Calculated properties

Mg₂MnWO₆ [R3, #146] | r2SCAN+U | shear modulus of elasticity 69 GPa | Young modulus 178 GPa
RbSr2BiO5 [P21/c] | HSE06 hybrid DFT | calculated band gap E_g 3.0 eV
Sc₂OSe₂ [P2₁/c, #14] | r2SCAN meta-GGA | shear modulus of elasticity 40 GPa | Young modulus 106 GPa
AgMgInSe₃ [Cm, #8] | r2SCAN with independent particles and HSE06's gap, where absorption reaches 1 per μm (remark: by direct transitions alone, 0.19 eV above the indirect gap) | absorption onset (α = 1 μm⁻¹) 1.40 eV
Nb2Te4O13 [P-1] | r2SCAN with the gap of HSE06, with independent particles | largest principal refractive index in the long-wavelength limit 2.24 | Wemple–DiDomenico oscillator energy 7.3 eV
Au₅Sn₄Sb [R-3m, #166] | r2SCAN meta-GGA | magnetic moment per atom 0.0 μB/atom
Ba₃Ta₄O₁₂ [Im-3m, #229], temperature: 300, mass of: Ta, mass: 92.9 | Boltzmann equation in r2SCAN, with Ta's mass set to 92.9 | mean relative phonon linewidth at room temperature (BTE, r2SCAN, one element's mass changed) 1.33 % | off-diagonal share of the phonon thermal conductivity at room temperature from r2SCAN Boltzmann transport with one atomic species assigned a different mass 5.42 % | 4-phonon to total scattering rate ratio τ_4ph⁻¹/τ_tot⁻¹ for heat-carrying modes with one element's mass rescaled (phonon BTE, r2SCAN, 300 K) 2.8 % | phonon MFP at 50% κ_L accumulation at room temperature from the r2SCAN BTE with the atomic mass of one element modified 54.8 nm
CaAg₁₀Al₂ [Fmmm, #69], (1 1 1)-oriented surface | r2SCAN meta-GGA | surface energy per unit area 0.9 J m⁻²
Sc₂TiRe₃ [R-3m, #166] | the Boltzmann equation for a metal (on r2SCAN's electron-phonon coupling, with PBEsol's spin-orbit correction) | electronic mean free path ℓ at room temperature from r²SCAN, with any spin–orbit coupling correction included 5.1 nm | intrinsic (phonon-limited) resistivity ρ_e-ph at room temperature (r²SCAN plus SOC correction, if any) 24.86 μΩ-cm | r2SCAN square-wire resistivity ρ (w = 8 nm, T = 300 K, any SOC correction included) 30.6 μΩ-cm | r2SCAN Drude scattering time τ of electrons at room temperature, including any SOC correction 12.0 fs | maximum-to-minimum directional resistivity ratio 2.24 | smallest principal value of the phonon-limited resistivity tensor at room temperature 20.28 μΩ-cm
HfTi₂O₆ [P4₂/mnm, #136] | r2SCAN meta-GGA | volume per atom 11 Å³ per atom
2H-silver cobaltite | r2SCAN+U | shear modulus of elasticity 60 GPa | Young modulus 162 GPa
BaLaGaO₄ [Cmc2₁, #36], (0 1 0)-oriented surface | r2SCAN meta-GGA | ionisation energy 3.9 eV
Li₂ZnSnS₄ [Pc, #7] | Boltzmann equation in r2SCAN | proportion of κ_L due to wave-like phonon tunnelling at room temperature (Boltzmann equation, r2SCAN) 1.63 % | maximum-to-minimum directional phonon thermal conductivity ratio at room temperature from the r²SCAN functional 1.28 | smallest principal value of the lattice thermal conductivity tensor at room temperature calculated with the r²SCAN functional 6.89 W m-1 K-1 | r2SCAN average phonon linewidth-to-frequency ratio at room temperature 1.2 % | r2SCAN BTE lattice thermal conductivity at room temperature, averaged over x, y and z 7.80 W m-1 K-1
BaSm₂O₄ [Pnma, #62] | an optimally tuned hybrid (remark: 4f levels left out) | calculated band gap E_g 5.3 eV
Mn₂Pd₅Zn [Pbam, #55] | r2SCAN meta-GGA | largest atomic magnetic moment 4.15 Bohr magnetons | spontaneous magnetization 0.89 T | abs(P(E_F)) 8 % | energetic preference for ferromagnetism over the lowest-lying alternative ordering 47 meV per magnetic atom
In2Si2O7 [C2/m] | HSE06 hybrid DFT | magnetic moment per atom 0.0 μB/atom
MnGa₂ [P4/mmm, #123], (1 0 0)-oriented surface | r2SCAN meta-GGA | surface energy per unit area 1.2 J m⁻²
Y3Pd2 [P4/mbm] | r2SCAN+rVV10 | E_form -0.7 eV per atom
Ca₃Cu₄Si₄ [Immm, #71] | r2SCAN meta-GGA | magnetic moment per atom 0.0 μB/atom
Ti₂InN MAX phase | r2SCAN meta-GGA | r2SCAN square-wire resistivity ρ (w = 8 nm, T = 300 K, any SOC correction included) 54.5 μΩ-cm | r2SCAN Drude scattering time τ of electrons at room temperature, including any SOC correction 12.6 fs | resistivity due to phonon scattering at 77 K, calculated with Ziman's formula 2.89 μΩ-cm | ħω_p (r2SCAN, incl. any SOC correction) 3.40 eV | phonon-limited TCR at room temperature (r2SCAN, including any SOC correction) 0.424 % per K | maximum-to-minimum directional resistivity ratio from r2SCAN with any spin-orbit coupling correction 1.09
ZrRuSi [P-62m, #189] | r2SCAN meta-GGA | volume per atom 16 Å³ per atom [experimental value: volume 15.78 Å³/atom (diffraction)]
Sc₃MgN [Pm-3m, #221], (1 1 0)-oriented surface | r2SCAN meta-GGA | surface energy per unit area 1.8 J m⁻²
InAlTe₃ [Cc, #9] | an optimally tuned hybrid with spin-orbit coupling | calculated band gap E_g 1.7 eV
SrAg₄Si₂ [Cmmm, #65] | r2SCAN meta-GGA | bandwidth of hyperbolic dispersion 0.00 eV | C*_ab 2 | CIELAB L* 77 | CIELAB a* 0.00 | CIE 1976 colour parameter b* 2 | lowest principal plasma energy 5.37 eV